Simulation summary

Within r2SCANh, hexagonal lutetium manganite in No. 185 is found to have a calculated lowest direct bandgap of 2.11 eV. Experimentally, LuMnO3 (P63cm) has a smallest direct gap of 1.5 eV (film, direct Tauc plot).

Within PBE0, Tl2TeI6 in P21/c (on the r2SCAN+rVV10 structure) is found to have a calculated lowest direct bandgap of 2.79 eV. When it is measured, the optical gap is 1.47 eV (optical).

ilmenite nickel titanate in No. 148 (lattice parameters and atomic positions from r2SCAN+U) was studied in r2SCAN0, where its calculated lowest direct bandgap equals 5.58 eV.

RbInS2 in C2/c was studied in r²SCAN, where its calculated lowest direct bandgap equals 2.65 eV.